Computed values

formula  space group  system  functional  result  measured
CuAl  P4/mmm  -  r2SCAN  formation energy per atom -0.17 eV atom⁻¹  CuAl (C2/m): formation enthalpy -9.8 kcal/mol (298 K)
TlMgCl3  Pnma  -  r2SCAN with spin-orbit coupling  spin splitting at the top of the valence band with the r2SCAN meta-GGA 0.000 meV; r2SCAN-calculated Rashba SOC parameter α of the VB edge 0.00 eV Å; CB-edge spin splitting Δ_c from r2SCAN 0.000 meV; CBM Rashba splitting parameter calculated with r²SCAN 0.00 eV Å; r2SCAN VBM valley splitting 0.000 meV  -
Li2UMo2O10  P-1  -  r2SCAN  V/N 15.2 Å³/atom  volume 15.17 Å³/atom (diffraction)
Mn3Sb  Cmcm  -  r2SCAN  calculated E_g 0.00 eV  -
Y2ZnTl  Fm-3m  -  r2SCAN  crystal density 7.45 g/cm³; ΔE vs. competing phases 66 meV/atom; cohesive energy per atom 3.37 eV atom⁻¹; DOS at the Fermi level 0.75 per eV per atom  -
RaHfF6  R-3  -  HSE06  calculated smallest direct gap 9.63 eV  -
CoMnO2  Pna21  -  r2SCAN+U  crystal density 4.80 g/cm³; ΔE vs. competing phases 17 meV/atom  -
CuCoSe2Br4  Cc  -  r2SCAN+rVV10  formation energy per atom -0.33 eV atom⁻¹  -
CsMnSbO4  P4/nmm  -  r2SCAN+U  largest local moment 4.17 μ_B; magnetization 0.00 T; min(E_non-FM) − E_FM -84 meV per magnetic atom  -
YbMgS2  R-3m  -  r2SCAN  net magnetic moment μ 0.00 μ_B/atom  -
CoF3  P2_1/c  -  r2SCAN+U  V/N 12.3 Å³/atom  CoF3 (R-3c): volume 12.09 Å³/atom (diffraction)
MnAlSi  P4/mmm  spin-restricted  r2SCAN  crystal density 5.12 g/cm³; cohesive energy per atom 4.05 eV atom⁻¹  -
Rb2PdF5  P4/mmm  -  r2SCAN  net magnetic moment μ 0.00 μ_B/atom  -
KNiH3  P63/mmc  -  r2SCAN+rVV10  formation energy per atom -0.25 eV atom⁻¹  -
SeBrCl3  I-43m  -  r2SCAN+D4  formation energy per atom -0.40 eV atom⁻¹  -
elpasolite K2NaScF6  Fm-3m  -  PBE  V/N 15.9 Å³/atom  volume 15.20 Å³/atom (diffraction)